First-principles data

DD-r²SCANH run on Cs2KMoI6 (Fm-3m, No. 225) finished: magnetization M = 0.30 μ_B/atom
HSE06+D3(BJ) run on orthorhombic copper germanate (Pmma, No. 51), under biaxial strain of -0.5% in the (001) plane (remark: not the ground state; without LO-TO splitting) finished: highest-frequency Γ mode without LO–TO splitting = 900 cm-1 [measured: unstrained CuGeO3 (Pmma): highest zone-centre phonon = 879 cm⁻¹ (Raman scattering)]
r²SCAN run on barium thioaluminate (Cccm, No. 66) finished: atomic volume = 25.8 Å^3/atom
AM05 run on TaTiGe2Si2 (C2, No. 5), in the unit cell of ZrTiGe2Si2 finished: electronic DOS in a window of about ±0.2 eV centered on the Fermi energy = 0.343 states/eV per atom